Computed values

We ran DFT (PBE) on monoclinic NbTaO5 [#6] (-1.5% [001] uniaxial strain) (remark: doubtful) and found that its effective mass of electrons is 0.69 mₑ.

When tetragonal Hf2SrBaO6 [#123] (+1% [010] uniaxial strain) is calculated with DFT (r2SCAN), the effective mass of electrons is 0.49 mₑ.

We ran DFT (r2SCAN) on a two-dimensional (2D) nanosheet of Zr2SSe3 (remark: doubtful) and found that its effective mass of electrons is 1.01 mₑ.

When tetragonal TiSrO3 ((001)-plane biaxial strain: -3.6%, cell clamped out of plane) is calculated with mBJ, the effective mass of electrons is 0.86 mₑ. Experimentally, unstrained TiSrO3 (I4/mcm) has an electron mass of 1.5 m_e (single crystal, quantum oscillations).

We ran DFT (PBEsol) on orthorhombic In2Ba2O5 [#46] (-1.5% [100] uniaxial strain) and found that its effective mass of electrons is 0.25 mₑ.

When KLaTiO4 [P4/nmm] is calculated with DFT (PBEsol), the effective mass of electrons is 0.80 mₑ.

When chalcopyrite MgSiN2 [I-42d] is calculated with DFT (PBEsol), the effective mass of electrons is 0.42 mₑ.

When WMoO4 [P-6m2] is calculated with DFT (PBE), the effective mass of electrons is 0.64 mₑ.

We ran DFT-LDA on orthorhombic W2TeO9 [#65] (remark: doubtful) and found that its effective mass of electrons is 0.23 mₑ.

We ran LDA+U on Hf3TiO8 [C222] (+2% biaxial strain in the (001) plane) and found that its effective mass of electrons is 0.94 mₑ.

We ran DFT (PBEsol) on half-Heusler NiLuSb (remark: doubtful: the gap is so narrow that the bands may be inverted) and found that its effective mass of electrons is 0.70 mₑ.

When AlTaO4 [C2/c] (+1.5% biaxial strain in the (001) plane) is calculated with DFT (PBEsol), the effective mass of electrons is 2.75 mₑ.